Calculated properties

We ran PET-MAD-S 1.6 (machine-learned potential) on AlGaAs2 (Cc, no. 9) and found that its energy of formation is -0.5 eV per atom.
We ran r2SCANh on Mg3ZnO4 (R-3m, no. 166) (ε = +1% along [11-20], all other strain components zero) and found that its calculated band gap is 4.7 eV.
When PbFCl-type SrFBr is calculated with WC, the calculated band gap is 5.0 eV.
We ran PBE+U on Cs4CdCo3F12 (C2, no. 5) and found that its lattice constant a is 10.99 Å, its lattice constant b is 6.347 Å, its lattice constant c is 10.88 Å and its β of the conventional cell is 109.6 °.
We ran DFT-r2SCAN on Co2PtNiP2 (P-62m, no. 189) and found that its calculated band gap is 0.0 eV.
When a nanosheet of GeSb2Se4 (biaxially strained in plane by +0.75%) is calculated with rev-vdW-DF2, the mean distance to the nearest neighbour is 2.791 Å, the height between the outermost atoms is 10.45 Å, the shortest distance from Sb to its first shell of neighbours is 2.802 Å and the longest distance from Sb to its first shell of neighbours is 3.004 Å.
When A-type Y2O3 (P-3m1, no. 164) (at 5 gigapascals) is calculated with GLLB-SC, the calculated band gap is 7.6 eV. As measured, Y2O3 (cubic, Ia-3) at ambient pressure has a band gap of 5.6 eV.
When ReSSe (R3m, no. 160) is calculated with PBE+D3(BJ), the volume is 18 Å³ per atom.
When SiC7 (P-43m, no. 215) (+2% biaxial strain parallel to (001), zero out-of-plane strain) is calculated with HSE06@PBE, the calculated band gap is 3.3 eV.
When GaVC2 (R3m, no. 160) is calculated with DFT-PBEsol (remark: doubtful), the lattice constant c is 15.52 Å and the mean distance from the Ga site to its 4 nearest neighbours is 2.045 Å.
When SrCaNb2O6 (Fm-3m, no. 225) is calculated with MACE-MPA-0 (machine-learned potential), the bulk modulus is 182 GPa.
When Pb2BiTaO6 (R-3) is calculated with DFT-PBEsol (remark: doubtful), the hole mass (harmonic mean over directions) is 0.493 m_e.
When wurtzite GaSb (P63mc, no. 186) is calculated with SevenNet-l3i5 (machine-learned potential), the lowest optical phonon at the zone centre (negative if imaginary) is 42.74 cm⁻¹.
When NaMnAlF6 (P321, no. 150) is calculated with PBE+U, the volume is 12 Å³ per atom.
When ScInN2 (C2/m, no. 12) ((001) biaxial strain, ε = -0.75%) is calculated with DFT-PBEsol, the mean electron mass is 0.43 electron masses.
We ran DFT-PBE on PrAuSn (P63/mmc, no. 194) and found that its density of states within about 0.2 eV of the Fermi level is 1.938 states/eV per atom, its spin polarisation near the Fermi level is 81.06 % and its largest spin moment on one atom is 2.068 μB.
We ran DFT-PBEsol on CdZn4Se5 (R3m, no. 160) (-1.5% biaxial strain parallel to (0001), zero out-of-plane strain) and found that its mean distance to the nearest neighbour is 2.436 Å, its shortest distance from Se to its first shell of neighbours is 2.414 Å and its longest distance from Se to its first shell of neighbours is 2.597 Å.
We ran MACE-MPA-0 (machine-learned potential) on Hf3NbN4 (P4/mmm, no. 123) and found that its volume is 12 Å³ per atom.
When MgZnO2 (R-3m, no. 166) is calculated with DFT-r2SCAN (remark: doubtful: it includes the strain energy of another functional's geometry), the energy relative to the P-3m1 order is -2.243 meV/atom.
We ran DFT-r2SCAN on WMo7N8 (P3m1, no. 156) ((0001) biaxial strain, ε = -0.5%) and found that its density of states within about 0.4 eV of the Fermi level is 0.362 states/eV per atom, its energy relative to the unstrained cell is 1.021 meV/atom and its mean in-plane stress, positive in tension is -3.161 GPa.
We ran PBE+D3 on RbAsF6 (R-3, no. 148) (uniaxially strained by -1.6% along [0001]) (remark: doubtful: this method may have relaxed the cell to another structure than the given one) and found that its volume is 16 Å³ per atom.
We ran DFT-r2SCAN on MgCr2O4 (I41/amd, no. 141) ((001) biaxial strain, ε = +3%) and found that its net moment is 0.0 μB per atom.
We ran DFT-PBEsol on AlWMo2 (P2/m, no. 10) ((100) biaxial strain, ε = +0.8%) and found that its density of states within about 0.2 eV of the Fermi level is 0.694 states/eV per atom, its mean Fermi velocity is 4.102 10⁵ m/s, its energy relative to the unstrained cell is 2.413 meV/atom and its mean in-plane stress, positive in tension is 3.427 GPa.
When TiTa5C6 (P-3m1) is calculated with revTPSS, the density of states within about 0.4 eV of the Fermi level is 0.308 states/eV per atom.
We ran DFT-PBE on ScLuAl2O6 (P-3m1, no. 164) and found that its hole mass (harmonic mean over directions) is 1.136 m_e.
When CdZnSeTe (P3m1, no. 156) is calculated with DFT-PBE (remark: doubtful: it includes the strain energy of another functional's geometry), the energy of formation is -0.5 eV per atom.
When ZrSnH4 (R-3m, no. 166) is calculated with MACE-MPA-0 (machine-learned potential), the volume is 10 Å³ per atom.
When tetragonal YOCl (P4/nmm) is calculated with DFT-PBEsol, the volume is 16 Å³ per atom. In experiments on it, the volume is 16.75 Å³/atom (diffraction).
When CdZnS2 (P3m1) (+1% biaxial strain in the (0001) plane) is calculated with PBE+U, the mean electron mass is 0.16 electron masses.
We ran r2SCAN+rVV10 on PtNi3Si4 (Pm, no. 6) and found that its density of states within about 0.2 eV of the Fermi level is 0.258 states/eV per atom.
When HfZrO4 (P4/nbm) is calculated with DFT-r2SCAN, the density is 8.417 g/cm³, the mean distance to the nearest neighbour is 2.080 Å, the lattice constant a is 5.095 Å, the lattice constant c is 5.071 Å and the mean distance from the Zr site to its 4 nearest neighbours is 2.058 Å.
When Cd4SSeTe2 (P3m1, no. 156) is calculated with mBJ, the hole mass (harmonic mean over directions) is 0.417 m_e.